compound	symmetry	system	measured	functional	remark	ΔEf [eV per atom]
Ni2PClBr2	Pmm2	sheet, 1 layer	-	PBE+D3(BJ)	-	-0.3
TiSnSe4O12	P-1	-	-	MACE-MPA-0 (machine-learned potential)	-	-1.5
MgZnO2	R-3m	-	-	DFT-PBE	doubtful: it includes the strain energy of another functional's geometry	-2.1
ordered KBr₀.₇₅Cl₀.₂₅	Im3̄m	-	-	DFT-PBEsol	-	-1.8
Hf₆ZrSnO₁₆	Amm2	-	-	DFT-PBEsol	-	-3.4
LaPO4	I41/amd	-	LaPO4 (P21/c): formation enthalpy = -1994 kJ/mol (powder, 298 K, oxide melt solution calorimetry)	SevenNet-0 (machine-learned potential)	-	-3.1
ordered Sc₀.₆In₀.₄N	C2/m	-	-	DFT-PBEsol	doubtful: it includes the strain energy of another functional's geometry	-1.2
TiGaCl₆	R3	-	-	MACE-MPA-0 (machine-learned potential)	doubtful: it includes the strain energy of another functional's geometry	-1.5
beta-InSe	-	-	InSe (phase not stated): formation enthalpy = -118 kJ/mol, or -0.6115 eV/atom (298.15 K)	PBE+D3(BJ)	-	-0.5
SrCa3Si8	C222	-	-	PBE+D3(BJ)	doubtful: it includes the strain energy of another functional's geometry	-0.4
rock-salt AgCl	-	-	formation enthalpy = -127 kJ/mol, or -0.658 eV/atom (cubic, 293 K)	PET-MAD-S 1.6 (machine-learned potential)	-	-0.6
CrNbO4	I-4m2	-	-	DFT (LDA)	doubtful: it includes the strain energy of another functional's geometry	-2.6
B2 NiAl	Pm3̄m	-	formation enthalpy = -117.6 kJ/mol (298 K, solid alloy from solid Ni and Al)	PET-OMat-S (machine-learned potential)	-	-0.7
SrCaSn2O6	I-42m	-	-	DFT-PBEsol	-	-2.3
LiOH	P4/nmm	two-dimensional crystal, 1 layer	-	PBE+D3(BJ)	-	-1.6
wurtzite MgSe	-	-	MgSe (phase not stated): formation enthalpy = -65.2 kcal/mol (298 K)	PBEsol+D3	doubtful: it includes the strain energy of another functional's geometry	-1.2
TiPt₂Te₂Se₄	-	two-dimensional crystal	-	DFT-PBE	-	-0.5
B31 NiSi	-	-	formation enthalpy = -86.3 kJ/mol	DFT-PBE	-	-0.5
NiFe	Pmma	-	-	DFT-r2SCAN	-	-0.1
Mg6SiGe2	Immm	-	-	MACE-MPA-0+D3(BJ) (machine-learned potential)	-	-0.2
Zn2HfSnO6	Cm	-	-	DFT-PBE	-	-2.1
ZrSnSe4	C2/m	-	-	DFT (LDA)	-	-0.8
LuNbO₄	P2₁	-	-	DFT-PBE	-	-3.2
Nb3Co4Al5	Pm	-	-	DFT-r2SCAN	-	-0.2
YNbO4	P2/c	-	-	WC	doubtful: it includes the strain energy of another functional's geometry	-3.3
Sr3Zn6Sb2As4	C2/m	-	-	PET-OMAD-S (machine-learned potential)	-	-0.6
Mn₂FeCo₃P₃	Amm2	-	-	PET-OMat-S (machine-learned potential)	-	-0.6
SnSi₅C₃Ge₃	P3m1	-	-	DFT-PBE	-	0.4
Ta₂Nb₂As₄SbP₃	Cm	-	-	DFT-PBEsol	-	-0.6
Sc3Al2InN6	Cm	-	-	DFT-PBEsol	-	-1.3
Fe₂PtNi₃	P4/mmm	-	-	MACE-MPA-0 (machine-learned potential)	-	-0.1
NbNi₂Al	Fm3̄m	-	-	PET-OMat-S (machine-learned potential)	-	-0.4